Calculated properties

rock-salt ClNa in Fm-3m | LDA | polycrystalline shear modulus in the Voigt-Reuss-Hill approximation: 17.82 GPa | Young's modulus (Voigt–Reuss–Hill average): 45.15 GPa | C11: 70.75 GPa | C12: 13.02 GPa | C44: 12.77 GPa [expt.: shear modulus 14.71 GPa (300 K), Young's modulus 38 GPa (polycrystal, 298 K), C11 49 GPa (rock-salt, 298 K), C12 11.2 GPa (at 4.2 K, on a single crystal), C44 12.9 GPa (single crystal, 298 K)]
CFSr in C2/m | PBEsol | polycrystalline shear modulus in the Voigt-Reuss-Hill approximation: 14.01 GPa | Young's modulus (Voigt–Reuss–Hill average): 38.81 GPa | ν_VRH: 0.385 | aggregate compressional wave velocity V_P: 4.441 km/s | transverse sound velocity v_t of the polycrystalline aggregate: 1.919 km/s
Ta3NbAs4P4 in P1 | PBEsol | polycrystalline shear modulus in the Voigt-Reuss-Hill approximation: 105.8 GPa | Young's modulus (Voigt–Reuss–Hill average): 258.9 GPa | ω_max(Γ) of the simulation cell: 375.7 cm⁻¹ | ΔH_mix relative to NbAsP (C2/m) and TaAsP (C2/m): -0.439 meV/atom | ν_VRH: 0.223 | aggregate compressional wave velocity V_P: 5.817 km/s
HfScZn2 in Fm-3m | PET-OMAD-S (machine-learned potential) | polycrystalline shear modulus in the Voigt-Reuss-Hill approximation: 45.38 GPa | Young's modulus (Voigt–Reuss–Hill average): 117.7 GPa | C11: 125.2 GPa | C12: 81.90 GPa | C44: 74.15 GPa | ν_VRH: 0.296
AlBaGa2Si in I4mm | PET-MAD-S 1.6 (machine-learned potential) | polycrystalline shear modulus in the Voigt-Reuss-Hill approximation: 30.09 GPa | Young's modulus (Voigt–Reuss–Hill average): 76.36 GPa | C11: 77.24 GPa | C12: 51.12 GPa | C13: 35.44 GPa | C33: 97.32 GPa
AgAuPt8 in P2/m | EAM (force field) | polycrystalline shear modulus in the Voigt-Reuss-Hill approximation: 50.44 GPa | Young's modulus (Voigt–Reuss–Hill average): 140.8 GPa | ω_max(Γ) of the simulation cell: 192.4 cm⁻¹ | ΔH_mix relative to Pt4Ag (R-3m) and Pt4Au (R-3m): -4.058 meV/atom | ν_VRH: 0.395 | aggregate compressional wave velocity V_P: 3.799 km/s
Al3O7P in R3m | SevenNet-0 (machine-learned potential) | polycrystalline shear modulus in the Voigt-Reuss-Hill approximation: 78.82 GPa | Young's modulus (Voigt–Reuss–Hill average): 203.8 GPa | C11: 266.9 GPa | C12: 108.1 GPa | C13: 106.3 GPa | C33: 300.3 GPa
Cd2Mg2S3Te in Cm | HSE06 | polycrystalline shear modulus in the Voigt-Reuss-Hill approximation: 18.07 GPa | Young's modulus (Voigt–Reuss–Hill average): 48.58 GPa | ω_max(Γ) of the simulation cell: 340.7 cm⁻¹ | ΔH_mix relative to MgCdS2 (Cm) and MgCdTe2 (Cm): 34.30 meV/atom | ν_VRH: 0.344 | aggregate compressional wave velocity V_P: 4.403 km/s
Ag4Si in Im-3m | PBEsol | polycrystalline shear modulus in the Voigt-Reuss-Hill approximation: 35.22 GPa | Young's modulus (Voigt–Reuss–Hill average): 93.25 GPa | C11: 133.3 GPa | C12: 65.60 GPa | C44: 36.18 GPa | ν_VRH: 0.324
AgHg2InTe4 in I-42m | PET-MAD-S 1.6 (machine-learned potential) | polycrystalline shear modulus in the Voigt-Reuss-Hill approximation: 9.05 GPa | Young's modulus (Voigt–Reuss–Hill average): 25.24 GPa | C11: 45.76 GPa | C12: 37.69 GPa | C13: 36.90 GPa | C33: 46.02 GPa
CdCsP in P-6m2 | PBEsol | polycrystalline shear modulus in the Voigt-Reuss-Hill approximation: 19.08 GPa | Young's modulus (Voigt–Reuss–Hill average): 47.68 GPa | C11: 83.11 GPa | C12: 32.60 GPa | C13: 8.66 GPa
Pb2TiSe2S2 in Fmm2 | PBEsol | polycrystalline shear modulus in the Voigt-Reuss-Hill approximation: 12.83 GPa | Young's modulus (Voigt–Reuss–Hill average): 34.01 GPa | ν_VRH: 0.325 | aggregate compressional wave velocity V_P: 2.990 km/s | transverse sound velocity v_t of the polycrystalline aggregate: 1.522 km/s
CN2Nb3 in Amm2 | PET-OMat-S (machine-learned potential) | polycrystalline shear modulus in the Voigt-Reuss-Hill approximation: 148.3 GPa | Young's modulus (Voigt–Reuss–Hill average): 376.6 GPa | ν_VRH: 0.270 | aggregate compressional wave velocity V_P: 7.976 km/s | transverse sound velocity v_t of the polycrystalline aggregate: 4.479 km/s | elastic-constant Debye temperature T_D: 649.3 K
GaAsO4 in I-4 | PET-OMAD-S (machine-learned potential) | polycrystalline shear modulus in the Voigt-Reuss-Hill approximation: 16.78 GPa | Young's modulus (Voigt–Reuss–Hill average): 40.82 GPa | C11: 51.27 GPa | C12: -2.09 GPa | C13: 20.12 GPa | C33: 39.26 GPa
Cd3S2Te2Zn in R3m | Stillinger-Weber (force field) | polycrystalline shear modulus in the Voigt-Reuss-Hill approximation: 27.41 GPa | Young's modulus (Voigt–Reuss–Hill average): 70.30 GPa | C11: 88.95 GPa | C12: 33.89 GPa | C13: 34.29 GPa | C33: 102.7 GPa
Nb2V2W in R-3m | SevenNet-l3i5 (machine-learned potential) | polycrystalline shear modulus in the Voigt-Reuss-Hill approximation: 34.59 GPa | Young's modulus (Voigt–Reuss–Hill average): 98.20 GPa | C11: 252.2 GPa | C12: 181.2 GPa | C13: 184.9 GPa | C33: 228.3 GPa
F6InLa in R-3 | PBEsol | polycrystalline shear modulus in the Voigt-Reuss-Hill approximation: 19.78 GPa | Young's modulus (Voigt–Reuss–Hill average): 45.44 GPa | C11: 47.09 GPa | C12: -5.25 GPa | C13: 19.09 GPa
CuMgPdY in F-43m | PET-OMAD-S (machine-learned potential) | polycrystalline shear modulus in the Voigt-Reuss-Hill approximation: 23.33 GPa | Young's modulus (Voigt–Reuss–Hill average): 64.01 GPa | C11: 114.0 GPa | C12: 68.04 GPa | C44: 23.58 GPa | ν_VRH: 0.372
CdCsI6Sc in P312 | PET-MAD-S 1.6 (machine-learned potential) | polycrystalline shear modulus in the Voigt-Reuss-Hill approximation: 4.76 GPa | Young's modulus (Voigt–Reuss–Hill average): 12.61 GPa | C11: 21.86 GPa | C12: 9.28 GPa | C13: 8.09 GPa | C33: 15.20 GPa
Nb3Rh in Fm-3m | PET-OMAD-S (machine-learned potential) | polycrystalline shear modulus in the Voigt-Reuss-Hill approximation: 72.14 GPa | Young's modulus (Voigt–Reuss–Hill average): 192.3 GPa | energy relative to the Pm-3n phase: 58.45 meV/atom | ν_VRH: 0.333 | aggregate compressional wave velocity V_P: 5.464 km/s | transverse sound velocity v_t of the polycrystalline aggregate: 2.733 km/s
AgBaSe3Y in Cmcm | PBEsol | polycrystalline shear modulus in the Voigt-Reuss-Hill approximation: 25.29 GPa | Young's modulus (Voigt–Reuss–Hill average): 64.78 GPa | ν_VRH: 0.281 | aggregate compressional wave velocity V_P: 3.690 km/s | transverse sound velocity v_t of the polycrystalline aggregate: 2.037 km/s
Ti4CAs2N in P-3m1 | PET-OMAD-S (machine-learned potential) | polycrystalline shear modulus in the Voigt-Reuss-Hill approximation: 94.78 GPa | Young's modulus (Voigt–Reuss–Hill average): 240.9 GPa | C11: 260.1 GPa | C12: 113.4 GPa | C13: 140.3 GPa | C33: 274.0 GPa
AsGa3InN3 in Cm | SevenNet-l3i5 (machine-learned potential) | polycrystalline shear modulus in the Voigt-Reuss-Hill approximation: 34.99 GPa | Young's modulus (Voigt–Reuss–Hill average): 93.56 GPa | ν_VRH: 0.337 | calculated Vickers hardness (empirical relation): 5.284 GPa | aggregate compressional wave velocity V_P: 4.905 km/s | transverse sound velocity v_t of the polycrystalline aggregate: 2.433 km/s
CoMn4PdTi6 in I4/mmm | PET-OMat-S (machine-learned potential) | polycrystalline shear modulus in the Voigt-Reuss-Hill approximation: 59.82 GPa | Young's modulus (Voigt–Reuss–Hill average): 160.5 GPa | C11: 248.6 GPa | C12: 146.7 GPa | C13: 110.9 GPa | C33: 287.7 GPa
OSr2Te in P4/nmm | PET-OMAD-S (machine-learned potential) | polycrystalline shear modulus in the Voigt-Reuss-Hill approximation: 17.52 GPa | Young's modulus (Voigt–Reuss–Hill average): 46.56 GPa | C11: 68.95 GPa | C12: 63.20 GPa | C13: 14.37 GPa | C33: 89.71 GPa
MoN4TiV2 in P3m1 | PET-OMat-S (machine-learned potential) | polycrystalline shear modulus in the Voigt-Reuss-Hill approximation: 225.7 GPa | Young's modulus (Voigt–Reuss–Hill average): 546.6 GPa | C11: 571.0 GPa | C12: 144.5 GPa | C13: 169.4 GPa | C33: 758.7 GPa
BaAgBiS3 in P21/m | PET-MAD-S 1.6 (machine-learned potential) | polycrystalline shear modulus in the Voigt-Reuss-Hill approximation: 21.45 GPa | Young's modulus (Voigt–Reuss–Hill average): 55.07 GPa | ν_VRH: 0.283 | aggregate compressional wave velocity V_P: 3.511 km/s | transverse sound velocity v_t of the polycrystalline aggregate: 1.930 km/s | elastic-constant Debye temperature T_D: 215.0 K
FGeSr in R-3m | SOGGA11 (remark: doubtful: it relaxed to a cell whose proportions differ from the given one's by over 8%) | polycrystalline shear modulus in the Voigt-Reuss-Hill approximation: 24.11 GPa | Young's modulus (Voigt–Reuss–Hill average): 58.57 GPa | ν_VRH: 0.215 | aggregate compressional wave velocity V_P: 3.994 km/s | transverse sound velocity v_t of the polycrystalline aggregate: 2.408 km/s
BaGaLiPd in R3m | PET-OMat-S (machine-learned potential) | polycrystalline shear modulus in the Voigt-Reuss-Hill approximation: 9.17 GPa | Young's modulus (Voigt–Reuss–Hill average): 25.37 GPa | C11: 67.98 GPa | C12: 42.39 GPa | C13: 19.89 GPa | C33: 44.55 GPa
CuMo4Pt3 in Cmm2 | PET-OMat-S (machine-learned potential) | polycrystalline shear modulus in the Voigt-Reuss-Hill approximation: 107.5 GPa | Young's modulus (Voigt–Reuss–Hill average): 281.7 GPa | ν_VRH: 0.310 | aggregate compressional wave velocity V_P: 5.235 km/s | transverse sound velocity v_t of the polycrystalline aggregate: 2.745 km/s | elastic-constant Debye temperature T_D: 370.4 K
Cd2SeTe3Zn2 in Cm | PET-MAD-S 1.6 (machine-learned potential) | polycrystalline shear modulus in the Voigt-Reuss-Hill approximation: 18.62 GPa | Young's modulus (Voigt–Reuss–Hill average): 48.95 GPa | ν_VRH: 0.315 | aggregate compressional wave velocity V_P: 3.495 km/s | transverse sound velocity v_t of the polycrystalline aggregate: 1.817 km/s | elastic-constant Debye temperature T_D: 194.7 K
HfZr3Ni2Ga6 in R3m | SevenNet-0 (machine-learned potential) | polycrystalline shear modulus in the Voigt-Reuss-Hill approximation: 48.46 GPa | Young's modulus (Voigt–Reuss–Hill average): 130.1 GPa | ω_max(Γ) of the simulation cell: 282.1 cm⁻¹ | ΔH_mix relative to Hf2NiGa3 (R-3m) and Zr2NiGa3 (R-3m): 0.585 meV/atom | ν_VRH: 0.343 | aggregate compressional wave velocity V_P: 4.904 km/s